DFT results

r2SCAN meta-GGA gives Re4Tc [P63/mmc, hexagonal] a volume of 14.6 Å³/atom.
r2SCAN+rVV10 gives Cs2Na2Te4Zr [C222, orthorhombic] a volume of 42.6 Å³/atom.
r2SCAN+rVV10 gives Br3IInK [Cc, monoclinic] a volume of 38.7 Å³/atom.
r2SCAN+rVV10 predicts that IInPb3S3 [P3m1, trigonal] has a volume of 29.4 Å³/atom.
r2SCAN meta-GGA predicts that HO3RbTe [Pc, monoclinic] has a volume of 18.9 Å³/atom.
r2SCAN meta-GGA gives ScSiV [P4/nmm, tetragonal] a volume of 16.6 Å³/atom.
r2SCAN+rVV10 predicts that C4N4PbPt [P2/c, monoclinic] has a volume of 17.4 Å³/atom.
r2SCAN+D4 predicts that C2Hg3N2S2 [C2/m, monoclinic] has a volume of 21.9 Å³/atom.
r2SCAN+rVV10 gives B2F7Rb [P21, monoclinic] a volume of 13.9 Å³/atom.
r2SCAN meta-GGA predicts that As3BiRh6Sb [P-6m2, hexagonal] has a volume of 16.4 Å³/atom.
In experiments on K2SnO3 (Pnma), the volume is 17.66 Å³/atom (diffraction). r2SCAN meta-GGA predicts that K2SnO3 [Pnma] has a volume of 17.4 Å³/atom.
As measured, CdIn2Te4 (I-4) has a volume of 34.10 Å³/atom (diffraction). r2SCAN meta-GGA gives defect chalcopyrite CdIn2Te4 a volume of 36.4 Å³/atom.
r2SCAN meta-GGA gives Ti3AlH [Pm-3m] a volume of 13.4 Å³/atom.
In the lab, BaHgO2 (P6322) shows a volume of 20.59 Å³/atom (diffraction). r2SCAN+rVV10 predicts that BaHgO2 [P21212, orthorhombic] has a volume of 19.5 Å³/atom.
DFT (PBEsol) predicts that CN2Zr3 [P-3m1, trigonal] has a volume of 12.1 Å³/atom.
r2SCAN+rVV10 gives Ba2Cd2I [P63/mmc, hexagonal] a volume of 39.1 Å³/atom.
r2SCAN+rVV10 gives Cs2SiTe4 [C2/m, monoclinic] a volume of 43.0 Å³/atom.
r2SCAN meta-GGA gives HgLi2 [P6/mmm, hexagonal] a volume of 17.1 Å³/atom.
r2SCAN meta-GGA predicts that Ba3TeO6 [R-3] has a volume of 17.1 Å³/atom.
Experiment gives BCs3P2 (C2/c) a volume of 36.78 Å³/atom (diffraction). r2SCAN+rVV10 gives BCs3P2 [P21/c, monoclinic] (NSP calculation) a volume of 37.7 Å³/atom.
r2SCAN meta-GGA predicts that FeN4 [P4/mmm, tetragonal] has a volume of 13.1 Å³/atom.
HSE06 hybrid DFT predicts that CdMgO6Sn2 [R3, rhombohedral] has a volume of 11.9 Å³/atom.
r2SCAN+rVV10 gives CuSe3TlZr [Cmcm, orthorhombic] a volume of 23.4 Å³/atom.
r2SCAN meta-GGA predicts that Ac4CuPd11 [I4/mmm, tetragonal] has a volume of 19.6 Å³/atom.